How well do first-principles methods describe LiMgPdSn-type MnCoNiGa?

Net moment: calculated: r2SCAN meta-GGA 1.262 μB/atom | expt.: 1.117 μB (saturation moment per atom, 5 K, SQUID magnetometry)